Computed values

Sn₃Se₂Te (Immm) by PET-OMAD-S (machine-learned potential) => volume 27.9 Å³/atom
C54 TiSi₂ (Fddd) by PBE => volume 14.2 Å³/atom; vs experiment: volume = 14.14 Å³/atom (diffraction)